Calculated properties

compound; symmetry; system; observed; functional; result
orthorhombic Li₂FeSiS₄; Pmn2₁; -; -; HSE06; theoretical band gap 3.47 eV
YRh2B2C; I4/mmm; -; -; r²SCAN; net magnetic moment 0.00 μB/atom
Cr2P2O7; C2/m; -; -; r2SCAN, with a whole hole; "cross-section at the first peak of the O K edge with a whole hole 1.512 Mb; first peak of the O K edge with a whole hole 536.89 eV; first inflection of the O K edge with a whole hole 533.3 eV; tallest peak of the O K edge with a whole hole 536.9 eV"
chalcopyrite AgGaSe2; I-42d; -; -; MPB, on r2SCAN+rVV10 with the gap of HSE06; shortest wavelength at which a waveguide's dispersion is anomalous 992 nm
reidite (ZrSiO4); I41/a; -; ZrSiO4 (I41/amd): band gap = 7.1 eV (estimate from synchrotron-excited luminescence spectra); HSE06; theoretical band gap 5.98 eV
orthorhombic BaNb₂O₆; Pbam; -; BaNb2O6 (orthorhombic): static permittivity = 30 (ceramic, at microwave frequencies); r2SCANh; static dielectric constant 97.0
monoclinic LaY₃Se₆; P2₁/m; -; -; r2SCAN+rVV10; theoretical band gap 1.05 eV
As4Se5; P21; -; -; HSE06; theoretical band gap 1.98 eV
rhombohedral Sr₃(BO₃)₂; R3̄c; -; -; r²SCAN; lattice thermal conductivity in its best direction at 300 K by the Boltzmann equation in r2SCAN 1.41 W/(m K)
Zr2TaC3; Immm; -; -; r²SCAN; volume 12.3 Å³/atom
monoclinic CuMnO₂; C2/m; -; -; r2SCAN+U; net magnetic moment 0.00 μB/atom
rhombohedral Pb₂EuI₆; R3̄m; -; -; r2SCAN+rVV10; "density 5.73 g/cm³; energy above competing phases 4 meV/atom; cohesive energy 3.03 eV/atom"
rhombohedral Hf₄PdC₃; R3̄m; compare: mixture; -; PBEsol; "volume in PBEsol 13.83 Å³ per atom; formation energy in PBEsol -0.888 eV per atom"
Sr2CuGaO3S; P4/nmm; -; -; AMSET without the carriers' screening of phonons (r2SCAN's bands fitted to HSE06's, with spin-orbit coupling); "share of polar phonons in the pure crystal's scattering of holes at 600 K 91 %; ratio of the best axis's peak power factor with holes at 600 K by AMSET to the worst axis's at that doping 1000; peak power factor with holes at 600 K by AMSET along the best axis 4.6 μW/(cm K²); conductivity with 10¹⁹ holes per cm³ at 600 K by AMSET 5 S/cm; mobility with 10¹⁹ holes per cm³ at 600 K by AMSET 3 cm²/(V s)"
cheremnykhite (Pb₃Zn₃V₂TeO₁₄); -; gap: HSE06, wavelength: 589, thickness: 500; Pb3Zn3V2TeO14 (cheremnykhite): refractive index = 1.986 (at 589 nm, least principal value); r2SCAN with independent particles and HSE06's gap, at long wavelengths; "long-wave refractive index by independent particles 2.021; long-wave birefringence by independent particles 0.007"
hexagonal Nb₂VB₆; P6/mmm; -; -; r²SCAN; phonon-limited resistivity at 300 K along the best direction in r2SCAN, with any correction for spin-orbit coupling 10.67 μΩ cm